VTiO$_{4}$ (I$\bar{4}$m2) (+2.25% isotropic strain within the (110) plane) was studied in PBEsol, where its volume equals 11.2 A^3/atom.
Within LDA, ZnPbS$_{2}$ (R3m) is found to have a volume of 24.7 A^3/atom.
PbSbAsO$_{6}$ (P312) (+1.2% isotropic strain within the (0001) plane) was studied in LDA, where its volume equals 13.4 A^3/atom.
SnNiCu$_{2}$ (Fm$\bar{3}$m) was studied in r2SCAN+rVV10, where its volume equals 13.3 A^3/atom. In experiments on it, the volume is 13.26 Å³/atom (diffraction).
Pt$_{3}$PdSiGe$_{3}$ (Pm) (+0.8% isotropic strain within the (010) plane) was studied in PBEsol, where its volume equals 15.9 A^3/atom.
Within rVV10, ordered W$_{0.5}$Mo$_{0.5}$ (Cmmm) is found to have a volume of 16.3 A^3/atom.
Within EAM (force field), TiCoCu2 (P4mm) (remark: doubtful: it relaxed to a cell whose proportions differ from the given one's by over 8%) is found to have a volume of 13.2 A^3/atom.
Within PBEsol, B2 NbRu (Pm-3m) is found to have a volume of 15.4 A^3/atom. In the lab, it shows a volume of 16.14 Å³/atom (diffraction).
ZnMgPI (P3m1) (4 GPa) was studied in PET-OMAD-S (machine-learned potential), where its volume equals 24.8 A^3/atom.
Within LDA, rutile IrO$_{2}$ is found to have a volume of 10.3 A^3/atom. In experiments on it, the volume is 10.68 Å³/atom (diffraction).
Zn$_{4}$W$_{3}$Nb$_{3}$ (Amm2) (-3.6% isotropic strain within the (010) plane) was studied in PBE, where its volume equals 15.1 A^3/atom.
CdMn$_{3}$O$_{6}$ (Cmmm) was studied in PBE+U, where its volume equals 11.4 A^3/atom.
MoP (P$\bar{6}$m2) was studied in PBE, where its volume equals 14.6 A^3/atom. Experiment gives it a volume of 14.35 Å³/atom (diffraction).
Within SevenNet-0+D3(BJ) (machine-learned potential), Li2GaAlO4 (C2221) is found to have a volume of 10.9 A^3/atom.
Within GFN1-xTB (tight binding), Al$_{4}$P$_{2}$AsSb (Pmm2) (ε_[100] = +1%, uniaxial) is found to have a volume of 22.3 A^3/atom.
Within PET-OMat-S (machine-learned potential), Co$_{3}$FeS$_{8}$ (R$\bar{3}$) is found to have a volume of 13.7 A^3/atom.
Within MACE-MPA-0 (machine-learned potential), Hf$_{2}$BaO$_{5}$ (C2/m) (ε_[010] = +0.75%, uniaxial) is found to have a volume of 15.3 A^3/atom.
CuAgLiS$_{2}$ (C2/m) was studied in PBEsol, where its volume equals 18.3 A^3/atom.
Within PBE+D3(BJ), ordered InGa0.5Al0.5O3 (#146) is found to have a volume of 11.1 A^3/atom.
Al$_{4}$Cu$_{15}$ (P4/mmm) was studied in r2SCAN, where its volume equals 12.3 A^3/atom.
Within PET-OMAD-S (machine-learned potential), AlInPAs (P3m1) is found to have a volume of 24.1 A^3/atom.
Within r2SCAN, 10H-SiC (P3m1) (at 10 GPa) is found to have a volume of 9.9 A^3/atom. As measured, SiC (P3m1) at ambient pressure has a volume of 10.34 Å³/atom (diffraction).
Cu$_{2}$AgNi (R3m) was studied in SevenNet-l3i5 (machine-learned potential), where its volume equals 13.4 A^3/atom.
Within optB88-vdW, α-PbO is found to have a volume of 21.5 A^3/atom. Experiment gives it a volume of 19.67 Å³/atom (182 K, diffraction).